Computed values

YPt2B in P6222
functional: DFT (r2SCAN)
ρ(300 K): 68.0 uOhm cm

full-Heusler Ni2HfSn in Fm-3m
functional: PBEsol with spin–orbit coupling
ρ(300 K): 39.0 uOhm cm

tetragonal B2CHoRh2 in I4/mmm
functional: DFT (r2SCAN)
ρ(300 K): 19.0 uOhm cm

orthorhombic S2SbSc4 in Cmcm
functional: PBEsol with spin–orbit coupling
ρ(300 K): 72.0 uOhm cm

SrPtGe3 in I4mm
functional: DFT (r2SCAN)
ρ(300 K): 22.0 uOhm cm

orthorhombic CaLaPt2 in Amm2
functional: PBEsol with spin–orbit coupling
ρ(300 K): 21.0 uOhm cm

monoclinic MoW3 in P2/m
functional: DFT (r2SCAN)
ρ(300 K): 5.4 uOhm cm

hexagonal BiPd in P63/mmc
functional: PBEsol with spin–orbit coupling
ρ(300 K): 15.0 uOhm cm

tetragonal PdSb2Sm in P4/nmm
functional: DFT (r2SCAN)
ρ(300 K): 53.0 uOhm cm

C3GaTi4 MAX phase
functional: DFT (r2SCAN)
ρ(300 K): 19.0 uOhm cm

Ir5Sn7 in I4mm
functional: PBEsol with spin–orbit coupling
ρ(300 K): 100.0 uOhm cm

D019 Ni3Sn
functional: DFT (r2SCAN)
ρ(300 K): 12.0 uOhm cm
measured: resistivity 6.5 μΩ cm (single crystal, 300 K, resistivity with current along c)

tetragonal Mo6VW in P4/mmm
functional: PBEsol with spin–orbit coupling
ρ(300 K): 7.1 uOhm cm

orthorhombic MnPZr in Pnma
functional: DFT (PBEsol)
ρ(300 K): 86.0 uOhm cm

Sr2Sn2AsP in P4mm
functional: PBEsol with spin–orbit coupling
ρ(300 K): 39.0 uOhm cm

rhombohedral C4OTi5 in R-3m
functional: DFT (r2SCAN)
ρ(300 K): 74.0 uOhm cm

cubic Rh7Sn6Y4 in Im-3m
functional: DFT (r2SCAN)
ρ(300 K): 39.0 uOhm cm

Ti6Ge5 in Ibam
functional: DFT (r2SCAN)
ρ(300 K): 170.0 uOhm cm

hexagonal Al9CaNi in P63/mmc
functional: DFT (r2SCAN)
ρ(300 K): 16.0 uOhm cm

orthorhombic AsGeRh2 in Pmc21
functional: DFT (r2SCAN)
ρ(300 K): 23.0 uOhm cm

orthorhombic OTi3Zn in Cmcm
functional: DFT (r2SCAN)
ρ(300 K): 45.0 uOhm cm

orthorhombic Ti3W in Cmcm
functional: PBEsol with spin–orbit coupling
ρ(300 K): 120.0 uOhm cm

La3Mg3Pt2Cu in P-62m
functional: DFT (r2SCAN)
ρ(300 K): 46.0 uOhm cm

tetragonal BaSn2Zn2 in P4/nmm
functional: DFT (r2SCAN)
ρ(300 K): 21.0 uOhm cm